Simulation summary

We ran HSE06 on a two-dimensional structure of GeSb2Te4 and found that its calculated lowest direct bandgap is 0.738 eV.
We ran PBEsol on HfSi5N8 (I-4) (on the lattice of HfGe5N8) and found that its calculated lowest direct bandgap is 2.353 eV.
When h-MgO (P63/mmc) is calculated with HSE06, the calculated lowest direct bandgap is 4.868 eV. Experimentally, MgO (magnesia, Fm-3m) has a band gap of 7.8 eV.
We ran HSE06@PBE on Al2TaNbS8 (C2) (-3% biaxial strain in the (001) plane) and found that its calculated lowest direct bandgap is 2.631 eV.
We ran SCAN on SiO2 (P6222) (+1.5% biaxial strain in the (10-10) plane, other dimensions held) and found that its calculated lowest direct bandgap is 6.229 eV. In experiments on unstrained SiO2 (P42/mnm), the optical gap is 8.75 eV (single crystal, 290 K, optical absorption threshold).
We ran HSE06@PBE on MgCd3O4 (No. 6) and found that its calculated lowest direct bandgap is 1.617 eV.
We ran PBE0@PBE on AsF5 (No. 87) ((001)-plane biaxial strain: +1.6%, cell clamped out of plane) and found that its calculated lowest direct bandgap is 6.965 eV.
When CsFeS2 (No. 71) ((001)-plane biaxial strain: +3%, cell clamped out of plane) is calculated with PBE, the calculated lowest direct bandgap is 1.017 eV.
We ran HSE03 on Rb2TiF6 (P-3m1) (on the lattice of Rb2HfF6) and found that its calculated lowest direct bandgap is 6.616 eV.
When LaAlO3 (I4/mcm) is calculated with PBE, the calculated lowest direct bandgap is 3.678 eV. As measured, LaAlO3 (R-3c) has a band gap of 5.6 eV (single crystal, optical measurement).
When NaLiNb2O6 (No. 146) (uniaxial [0001] strain of +3%, laterally clamped) is calculated with r2SCAN, the calculated lowest direct bandgap is 3.702 eV.
We ran PBE0@PBE on alpha-BeI2 (Ibam) and found that its calculated lowest direct bandgap is 5.614 eV.